Calculated properties

r2SCAN meta-GGA predicts that S₂₆TaV₁₃ (P3̄, no. 147) has a shear modulus of 32 GPa and a Young's modulus of elasticity of 79 GPa. r2SCAN+rVV10 gives EuHg7GaP15 (Cm) a compression modulus of 36 GPa. r2SCAN+rVV10 gives Nb₅S₁₂Zn (P2/c, no. 13) a largest site-resolved magnetic moment of 0.25 Bohr magnetons, a net magnetization of 0.00 T and an E(lowest non-FM order) − E(FM) of -7 meV per magnetic atom. PBEsol ΔSCF, scaled to measurement gives H₈La₃Na₁₁O₆ (Cmmm, no. 65) an est. first 4f-to-5d transition energy of Ce(III) in absorption of 2.48 eV. r2SCAN meta-GGA gives the (110) surface of Cu24Al7Te (Pm-3m) a γ_surf of 1.40 J m⁻². r2SCAN+rVV10 gives CdS₃Zn₂ (Cc, no. 9) a compression modulus of 74 GPa. r2SCAN+rVV10, against HSE06's band edges predicts that the point defect Zn(In) in Cd₂In₄Li₃NaS₁₀ (P2₁, no. 4) has a dopant acceptor level above the VBM of 1.16 eV and a deepest defect level measured from the nearest band edge of 1.16 eV. HSE06 hybrid DFT gives Lu2Ti3O7S2 (P21/m) a magnetic moment of 0.00 Bohr magnetons per atom. r2SCAN meta-GGA predicts that Bi₂O₁₂Te₃ (C2/c, no. 15) has a shear modulus of 61 GPa and a Young's modulus of elasticity of 148 GPa. r2SCAN+rVV10 gives HgSiTe₂ (I4/mcm, no. 140) a mass density of 6.40 g/cc, an energy relative to competing phases of 124 meV/atom, an atomisation energy per atom of 2.65 eV/atom and a D(E_F) of 0.07 per eV per atom. r2SCAN+rVV10 gives (H3O)8CuSn4Cl23·32H2O (P1) a magnetic moment of 0.00 Bohr magnetons per atom. r2SCAN meta-GGA predicts that AlMn₆Sn₅Zr (P6̄m2, no. 187) has a magnetic moment of 0.00 Bohr magnetons per atom. As measured, Mn3(PO4)2 (P21/c) has a volume of 12.00 Å³/atom (diffraction). HSE06 hybrid DFT gives Mn3(PO4)2 (P21/c) a mean atomic volume of 12.4 Å^3/atom. r2SCAN meta-GGA predicts that the AlCo₃Si₅ (101) surface (Imm2, no. 44) (nonmagnetic calculation) has a γ_surf of 1.67 J m⁻². RPBE gives the Co₂CuTe (0001) surface (P3̄m1, no. 164) (slab: large) an E_ad of H using RPBE of 0.56 eV, an energy of adsorption of CO (GGA-RPBE) of -0.75 eV and a RPBE-calculated ΔE_ads(H) − ΔE_ads(CO) of 1.31 eV. HSE06 hybrid DFT predicts that Ge3N4 (P31c) has a calculated band-gap energy of 3.86 eV. r2SCAN meta-GGA predicts that the point defect V(S)× in K₃S₄W (Pnma, no. 62) has a change in net spin moment caused by a single vacancy of 0.11 Bohr magnetons. r2SCAN meta-GGA predicts that CaCeNb₆O₂₄Sc₄ (P1̄, no. 2) has a shear modulus of 55 GPa and a Young's modulus of elasticity of 146 GPa. r2SCAN+rVV10 predicts that GaHgIn₂P₅Sn (C2, no. 5) has a magnetic moment of 0.00 Bohr magnetons per atom. HSE06 hybrid DFT predicts that Cu₂MoO₄ (Pn3̄m, no. 224) has a calculated minimum direct band gap of 4.04 eV, a calculated band gap in the presence of spin-orbit coupling of 3.95 eV, a mass density of 1.73 g/cc and an energy relative to competing phases of 37 meV/atom. As measured, RuSi (P213) has a band gap of 0.31 eV (activated resistivity). HSE06 hybrid DFT predicts that B20 RuSi has a calculated minimum direct band gap of 0.87 eV. Experiment gives GeMgO3 (C2/c) a volume of 10.88 Å³/atom (293 K, diffraction). r2SCAN meta-GGA gives GeMgO₃ (P3̄1c, no. 163) a mean atomic volume of 9.8 Å^3/atom. r2SCAN+rVV10 predicts that Ir₆Li₃Ru (P6̄m2, no. 187) has a mass density of 15.49 g/cc, an energy relative to competing phases of 171 meV/atom, an atomisation energy per atom of 5.71 eV/atom and a D(E_F) of 0.99 per eV per atom. r2SCAN meta-GGA gives the NbO₃Ti (101̄1) surface (R3̄, no. 148) a γ_surf of 1.41 J m⁻². r2SCAN meta-GGA gives IrO (P4₂/mmc, no. 131) a magnetic moment of 0.00 Bohr magnetons per atom. r2SCAN meta-GGA gives As₈CoOs₃ (P2/m, no. 10) a mass density of 10.21 g/cc, an atomisation energy per atom of 4.58 eV/atom and a D(E_F) of 0.097 per eV per atom. r2SCAN meta-GGA gives the Mg₂Si (331) surface (Fm3̄m, no. 225) a γ_surf of 0.85 J m⁻². r2SCAN meta-GGA gives CdGeNa₂O₄ (Pc, no. 7) a compression modulus of 70 GPa. In experiments on B2CaO4 (Pbcn), the volume is 10.98 Å³/atom (diffraction). DFT (PBEsol) gives B₂CaO₄-I a mean atomic volume of 10.9 Å^3/atom. r2SCAN+rVV10 gives Ba16Hf8S35 (P1) a calculated band-gap energy of 0.20 eV. r2SCAN meta-GGA gives BKO₂Zr₂ (P3̄m1, no. 164) a magnetic moment of 0.00 Bohr magnetons per atom. r2SCAN meta-GGA gives the GeNi₂Pt₂Zn₃ (001) surface (P4/mmm, no. 123) (nonmagnetic calculation) a γ_surf of 1.23 J m⁻².